According to DFT-PBE, Nb₄Ru₈TaTi₃ (space group P4mm) ((100)-plane biaxial strain: +1%) has a mean atomic volume of 16 A^3/atom. At the AM05 level, niobium ditelluride (space group Pa3̄) shows a mean atomic volume of 26 A^3/atom. When NbTe2 (C2/m) is measured, the volume is 26.20 Å³/atom (diffraction). According to PET-MAD-S 1.6+D3(BJ) (machine-learned potential), SrBiS2F (space group P4/nmm) has a mean atomic volume of 23 A^3/atom. Measurements on SrBiS2F (P4/nmm) find a volume of 22.98 Å³/atom (300 K, diffraction). According to SevenNet-0 (machine-learned potential), AgF₄Y (space group R3̄m) has a mean atomic volume of 16 A^3/atom.